hexagonal Si2W, +1% uniaxial strain along [0001]
functional: WC
remark: doubtful: the gap is so narrow that the bands may be crossed or inverted
calculated minimum direct band gap: 0.666 eV

CdInSbSe (space group R3m, #160)
functional: HSEsol
calculated minimum direct band gap: 0.311 eV

PtS4Zr (space group P2/m, #10), -1% biaxial strain in the (100) plane
functional: PBE0@PBE
calculated minimum direct band gap: 2.463 eV

O4SiSn (space group F-43m, #216)
functional: DSH
calculated minimum direct band gap: 8.498 eV

HgSSeZn (space group P3m1, #156)
functional: M11
calculated minimum direct band gap: 5.574 eV

C8H26In2N4 (space group P-1, #2)
functional: HISS
calculated minimum direct band gap: 4.826 eV

Ag2GeS2Se2Sr (space group P1, #1), -3% biaxial strain in the (010) plane, other dimensions held
functional: HSE06
calculated minimum direct band gap: 1.150 eV
E_strained − E_unstrained: 15.22 meV per atom
mean biaxial stress (tension positive): -3.507 GPa

NiO4Pt (space group P-3m1, #164), -3% uniaxial strain along [0001]
functional: SCAN0
calculated minimum direct band gap: 2.513 eV

Cs2O4U (space group Cmmm, #65), +3% uniaxial strain along [100], other dimensions held
functional: DD-r²SCANH
calculated minimum direct band gap: 5.952 eV

double perovskite Ba2CdO6W (space group Fm-3m, #225)
functional: RS-DDH
calculated minimum direct band gap: 5.128 eV

Hg5Se5TeZn (space group Pmm2, #25)
functional: HSE12
calculated minimum direct band gap: 0.315 eV

Cu2GeO4Pb (space group I222, #23)
functional: PBEsol
calculated minimum direct band gap: 1.156 eV

As2Ba2Mg (space group Cmc2_1, #36)
functional: LDA
calculated minimum direct band gap: 0.722 eV

MnRbSb (space group P4/nmm, #129), on the lattice of RbMnBi
functional: HSE06
calculated minimum direct band gap: 1.617 eV
maximum atom-resolved spin moment: 4.379 μB
expt.: unstrained MnRbSb (P4/nmm): ordered moment 4.22 μB (powder, for Mn, 9.9 K, neutron diffraction)

Cd3Pb3S2Se4 (space group P-3m1, #164)
functional: optB88-vdW
remark: doubtful: the gap is so narrow that the bands may be crossed or inverted
calculated minimum direct band gap: 0.590 eV

AgCN (space group R3m), +1% biaxial strain in the (11-20) plane
functional: mTASK
calculated minimum direct band gap: 5.407 eV

BaO8Sr3 (space group Fmmm, #69), -3% uniaxial strain along [001]
functional: HSE06
calculated minimum direct band gap: 4.205 eV
E_strained − E_unstrained: 9.020 meV per atom
uniaxial stress (tension positive): -6.193 GPa

CsPo (space group Pbam, #55)
functional: optB88-vdW
calculated minimum direct band gap: 0.741 eV

C18H16N2O4 (space group P-1, #2), at 3 GPa
functional: HSE06+D3(BJ)
calculated minimum direct band gap: 3.368 eV
hole effective mass m_h* harmonically averaged over directions: 2.866 m_e

InPTeZn (space group R3m, #160), on the lattice of ZnInPSe
functional: HSE06
calculated minimum direct band gap: 1.746 eV

Lu2Pt2O7 (space group Fd-3m), -3.6% biaxial strain in the (111) plane
functional: HSE06
calculated minimum direct band gap: 3.633 eV
median of the energy distribution of optical transitions: 7.988 eV

H6Mg2Ru (space group Fm-3m, #225), at 12 GPa
functional: DD-RSH-CAM
remark: doubtful: the k-points may have missed a band edge, or a crossing of bands
calculated minimum direct band gap: 5.587 eV

GeSn4Te5 (space group I4/mmm, #139), +1.5% uniaxial strain along [001]
functional: HSE06
calculated minimum direct band gap: 0.311 eV

S5V2 (space group Pmmn, #59)
functional: r²SCAN+D3(BJ)
calculated minimum direct band gap: 0.748 eV